AlSn3SbI8Cl4 (space group P-3) was studied in r2SCAN, where its bulk modulus equals 6 GPa.

Ba2Ca(O2)3 (space group C2/c) was studied in r2SCAN, where its density equals 4.98 g/cm³, its energy above competing phases equals 32 meV/atom and its cohesive energy equals 4.66 eV/atom.

The (210) surface of Ba2HfTaO6 (space group Fm-3m) was studied in r2SCAN, where its work function equals 1.80 eV.

The (310) surface of Mg4W13Ru12 (space group I-43m) was studied in r2SCAN, where its surface energy equals 2.80 J/m².

MgC7 (space group Cmmm) was studied in r2SCAN, where its net magnetic moment equals 0.00 μB per atom.

Within r2SCAN, the (100) surface of Zr3Ga (space group Pmma) is found to have a surface energy of 1.66 J/m².

Within r2SCAN+rVV10, Hg2SnSiAs4 (space group I-4) is found to have an elongation of the equilibrium shape of 1.05, a flatness of the equilibrium shape of 1, a share of the equilibrium shape on its main form of face of 25 %, a mean surface energy of the equilibrium shape of 0.65 J/m², a formation energy of a 5 nm particle of 0.096 eV per atom and a sphericity of the equilibrium shape of 0.97.

BaThSbS (space group R3m) was studied in r2SCAN+rVV10, where its density equals 6.81 g/cm³, its energy above competing phases equals 90 meV/atom, its cohesive energy equals 5.29 eV/atom and its states at Fermi level equals 0.58 per eV per atom.

The (100) surface of InCl (space group Pm-3m) was studied in r2SCAN+rVV10, where its ionization potential equals 5.01 eV.

Within r2SCAN, Ag6HgAl6O13 (space group R-3) is found to have a density of 6.84 g/cm³, an energy above competing phases of 49 meV/atom and a cohesive energy of 4.92 eV/atom.

perovskite YScO3 was studied in HSE06, where its calculated least direct gap equals 6.33 eV.

NaTaS2 (space group P6_3/mmc) was studied in the RPA on formation and cohesion (on r2SCAN's orbitals), where its formation energy by the RPA equals -1.37 eV per atom and its cohesive energy by the RPA equals 5.01 eV per atom.

Ca5YWO5NF6 (space group P1) was studied in r2SCAN+rVV10, where its density equals 4.36 g/cm³, its energy above competing phases equals 65 meV/atom and its cohesive energy equals 6.05 eV/atom.

CaTa2O6 (space group P-31m) was studied in r2SCAN, where its volume equals 13.3 Å³ per atom. Experimentally, CaTa2O6 (Pnma) has a volume of 12.41 Å³/atom (diffraction).

Within r2SCAN, Ti3NbAl2 (space group P-3m1) (remark: the magnetic order is undecided) is found to have a largest atomic moment of 0.08 μB, a magnetisation of 0.01 T, a size of the spin polarisation at Fermi level of 9 % and a lead of parallel spins over the best other order of 0.0 meV per magnetic atom.

CsBeSi3P5 (space group C2/c) was studied in r2SCAN+rVV10, where its density equals 3.00 g/cm³, its energy above competing phases equals 4 meV/atom and its cohesive energy equals 4.14 eV/atom.

Within a fit to the RPA's screening (on r2SCAN's bands), HgGa2SnAsP3 (space group Cm) is found to have an inverse range of the screening of 1.21 Å⁻¹.

The (011) surface of HfTi2N2 (space group Immm) was studied in r2SCAN, where its surface energy equals 2.32 J/m².

Within r2SCAN, rock-salt ZrAs is found to have a bulk modulus of 126 GPa.

MnCo2 (space group I4/mmm) was studied in r2SCAN, where its formation energy equals -0.14 eV per atom.

CaPdF6 (space group R-3) was studied in r2SCAN, where its density equals 3.82 g/cm³, its energy above competing phases equals -84 meV/atom and its cohesive energy equals 3.94 eV/atom. As measured, it has a density of 3.81 g/cm³ (LiSbF6 type, X-ray).

Within r2SCAN, Cs11La13N2Se18S5 (space group Pm) is found to have a shear modulus of 19 GPa and a Young's modulus of 47 GPa.

Within r2SCAN, Fe2RhB2 (space group Cmmm) is found to have a formation energy of -0.20 eV per atom.

BiO2 (space group C2/c) was studied in HSE06, where its calculated band gap equals 2.35 eV. Experimentally, it has a band gap of 2.0 eV (powder).